Simulation summary

With DD-PBE0, we obtain for ScAlN2 in P4/mmm (at 4 GPa) a computed smallest direct gap of 1.339 eV.

With HSE, we obtain for Au2GeHgTe4 in I-42m a computed electronic band gap of 0.00 eV.

With HSE06+D3, we obtain for F (elemental fluorine) in Fmmm (1 GPa) (remark: doubtful: two programs disagree under rVV10) a computed smallest direct gap of 5.807 eV.

Calculations on AlGa3P2Sb2 in P3m1 with GGA-PBEsol yield a second-order elastic constant C33 of 140.8 GPa, a second-order elastic constant C44 of 29.27 GPa, a Voigt-Reuss-Hill Poisson ratio ν_VRH of 0.270, a theoretical Vickers hardness (H_v, empirical model) of 5.292 GPa, a longitudinal sound speed in the polycrystalline material of 4.891 km/s and a polycrystalline shear wave velocity of 2.746 km/s.

With HSE, we obtain for ordered LuTe0.5S0.5 in R-3m (remark: without LO-TO splitting) a top zone-centre optical mode of 315 1/cm.

Calculations on InMg3N3 in P4/mmm with PBEsol+SOC yield a N(E) within ~0.2 eV of E_F of 0.397 states/eV per atom.

With GGA-PBEsol, we obtain for AlB2Sb3 in P3m1 (remark: without LO-TO splitting) a top zone-centre optical mode of 576 1/cm.

Calculations on MoVCu2Ge4 in P4mm with r²SCAN yield a N(E) within ~0.2 eV of E_F of 0.366 states/eV per atom.

With GGA-PBEsol, we obtain for Au4SbSn in P4mm (remark: without LO-TO splitting) a top zone-centre optical mode of 132 1/cm.

With HSE, we obtain for La2LiS8Y3 in P1 (remark: doubtful: the cell and its end members may not have kept one structure) an enthalpy of mixing ΔH_mix from the I-4 end members La5LiS8 and Y5LiS8 of 14.61 meV atom⁻¹.

With PET-MAD-S 1.6+D3(BJ) (machine-learned potential), we obtain for AlCu2InSSeTe2 in P1 an average volume per atom of 24.4 Å³/atom.

Calculations on Ca2PdSn3 in Cm with r2SCAN+SOC yield an average volume per atom of 25.4 Å³/atom.

Calculations on F3KLi2 in Immm with HSE yield an electron effective mass m* of 0.63 mₑ.

Calculations on As3Ga4N in Pmm2 with GGA-PBEsol yield an average volume per atom of 19.3 Å³/atom.

With GGA-PBEsol, we obtain for InIr2Pb in P4/mmm (same cell size and shape as Ir2InGa) a N(E) within ~0.2 eV of E_F of 0.324 states/eV per atom.

With LDA, we obtain for Ba2SrAs2 in P-3m1 (-0.75% biaxial strain in the (0001) plane) (remark: without LO-TO splitting) a top zone-centre optical mode of 153 1/cm.

Calculations on Ca2NiPd in Fm-3m with LDA yield a computed electronic band gap of 0.00 eV.

With LDA, we obtain for ordered Cd0.4Zn0.6O in R3m (remark: doubtful: it includes the strain energy of another functional's geometry) a ΔH_f of -1.46 eV per atom.

Calculations on TiAl3-type InPd3 in I4/mmm (5 GPa) with r²SCAN yield a lowest optical-branch frequency at the BZ center (negative for an imaginary mode) of 142.0 1/cm.

With r²SCAN, we obtain for CsI6Nb in R-3m (remark: doubtful) an average electronic part of the relative permittivity of 5.734 and a n_∞ (orientational average) of 2.395.

Calculations on cubic antiperovskite Mg3NSb with r²SCAN yield a lowest optical-branch frequency at the BZ center (negative for an imaginary mode) of 156.0 1/cm, a κ_l,avg (300 K) of 9.138 W/(m·K) and a mean phonon thermal conductivity κ_ph at 300 K, excluding phonon-isotope scattering of 9.392 W/(m·K).

Calculations on Ca2O10SiSnTi2 in C2 (ε_biax = +2.25% in the (010) plane, all other strains zero) with PET-OMAD-S (machine-learned potential) yield a ΔE vs. the undeformed cell of 8.574 meV atom⁻¹ and an avg. in-plane stress (+ = tension) of 4.687 GPa.

With GGA-PBEsol, we obtain for SeO3 (selenium(VI) oxide) in P6_322 a lowest optical-branch frequency at the BZ center (negative for an imaginary mode) of 164.5 1/cm.

Calculations on CdZr3N4 in I4/mmm with MACE-MPA-0 (machine-learned potential) yield a second-order elastic constant C44 of 96.43 GPa, a Voigt-Reuss-Hill Poisson ratio ν_VRH of 0.292, a longitudinal sound speed in the polycrystalline material of 6.903 km/s, a polycrystalline shear wave velocity of 3.740 km/s and a Debye temperature from elastic constants of 536.1 K.

Calculations on GaPt2Ti in P6_3/mmc with GGA-PBEsol yield a ΔH_f of -0.84 eV per atom.

Calculations on Ag2Pd2SbSn in P4mm with HSE yield a ΔH_f of -0.29 eV per atom.

With ωB97X, we obtain for Ge2N8PbSi3 in R-3m a computed smallest direct gap of 7.078 eV.

With DD-RSH-CAM, we obtain for Li7O6Ta in R3 (ε_biax = -2.25% in the (11-20) plane, all other strains zero) a computed electronic band gap of 8.11 eV.

Calculations on Ag2BiCl6Tl in R3 with HSE yield a computed electronic band gap of 3.99 eV.

With r2SCAN+D3(BJ), we obtain for AgGa2LiS4 in I-42m (remark: doubtful: it includes the strain energy of another functional's geometry) a ΔH_f of -0.95 eV per atom.

With GW (G0W0 from r2SCAN), we obtain for orthorhombic tin(II) selenide in Pnma (-0.8% uniaxial strain parallel to [100]) a computed smallest direct gap of 1.359 eV. When unstrained SnSe (orthorhombic layered Pmcn, Pnma) is measured, the smallest direct gap is 1.05 eV (300 K, polarised white-light reflection/transmission).

Calculations on In5N4 in R-3m with HSE06+D3(BJ) yield a ΔH_f of 0.18 eV per atom.